According to DFT (LDA), Al2BiLaO6 (Imm2, No. 44) (uniaxial [100] strain of -1.5%) has a strain energy per atom of 2.566 meV atom⁻¹ and a tension-positive uniaxial stress of -5.247 GPa.
At the MS-B86bl level, B2 CuPd (P = 8 GPa) shows a cell volume per atom of 12.6 Å^3/atom. In the lab, CuPd (Pm-3m) at ambient pressure shows a volume of 13.34 Å³/atom (diffraction).
At the vdW-DF3-opt2 level, VNa2KO4 (I-42m, No. 121) (P = 2.5 GPa) shows a cell volume per atom of 14.3 Å^3/atom.
At the DFT-PBEsol level, Ag2CdZn3Ga2S8 (P1) shows a cell volume per atom of 20.7 Å^3/atom.
According to LMBJ, Al3GaSnSb2Te (Cm) has a hole effective mass mh* harmonically averaged over directions of 0.237 m0.
According to DFT-PBEsol, TaZrO4F (P222_1, No. 17) has a computed VBM–CBM gap of 3.13 eV.
According to DFT-PBEsol, LiNaRb2Br4 (P4mm, No. 99) (remark: doubtful: the cell and its end members may not have kept one structure) has an energy of mixing ΔE_mix (reference states: RbLiBr2 and RbNaBr2, both in space group P4/nmm) of 3.385 meV atom⁻¹.
According to HSEsol, Si5C (P3m1) (at 2 GPa) has a cell volume per atom of 16.2 Å^3/atom.
At the TM level, Cd6Te5Se (P31m) shows a ΔEf of -0.36 eV per atom.
At the DFT-HSE06 level, BiIrTi (F-43m, No. 216) shows a lowest optical-branch frequency at the BZ center (negative for an imaginary mode) of 170.2 cm-1.
According to MACE-MPA-0 (machine-learned potential), Y2RuZn (P4/mmm) has a cell volume per atom of 21.4 Å^3/atom.
According to DFT-HSE06, PtCs2S2 (Immm, No. 71) has a bulk modulus of 34 GPa.
At the r2SCAN+D3(BJ) level, Bi3S3O2 (I4/mmm, No. 139) (uniaxial [100] strain of -1.5%) shows a unit-cell parameter c of 42.55 angstrom, a volumetric mass density of 7.678 g cm⁻³, a ⟨dNN⟩ of 2.393 angstrom, a shortest O–X distance (X in the first shell) of 2.319 angstrom, a longest O–X distance (X = first-shell neighbor) of 2.345 angstrom and an avg. transverse strain εT of 0.521 %. Experiment gives unstrained Bi3S3O2 (I4/mmm) a = 3.967, c = 41.285 Å (diffraction).
According to DFT-r2SCAN, CuCs (Pm-3m, No. 221) has a volumetric mass density of 4.091 g cm⁻³, a ⟨dNN⟩ of 3.728 angstrom, a unit-cell parameter a of 4.304 angstrom and a mean Cu-site bond distance (CN = 8) of 3.728 angstrom.
According to DFT (LDA), In4P3Sb (P3m1, No. 156) has a cell volume per atom of 26.7 Å^3/atom.
According to DFT-HSE06, CuBC4N4 (P-43m) has a unit-cell parameter a of 5.439 angstrom, a volumetric mass density of 1.842 g cm⁻³ and a ⟨dNN⟩ of 1.277 angstrom. In the lab, it shows a = 5.431 Å (X-ray diffraction) and a density of 1.849 g/cm³ (from X-ray cell).